Formula; Space group; Case; Theory; V/N [Å³/atom]; experiment
Nb; Fddd; -; r²SCAN; 18.3; Nb (Im-3m): volume = 17.98 Å³/atom (diffraction)
Cr₂FeAl; Pmmm; (001) in-plane biaxial strain of +2.4%; PET-OMat-S (machine-learned potential); 12.5; -
CsRb₂InBr₃Cl; Pm; (001) in-plane biaxial strain of -1.6%; SevenNet-l3i5 (machine-learned potential); 42.0; -
Hf₂RuCu; Fm3̄m; +1.6% [110] uniaxial strain; HSE; 17.1; -
In3BP4; Pmm2; -; DFT-LDA; 20.8; -
Sc2HfIr2; P-3m1; -; SCAN; 19.2; -
GaAlN₂; Pmc2₁; -; MACE-MPA-0 (machine-learned potential); 11.2; -
Hf₂Nb₃N₄; P3̄m1; -; r²SCAN+SOC; 12.1; -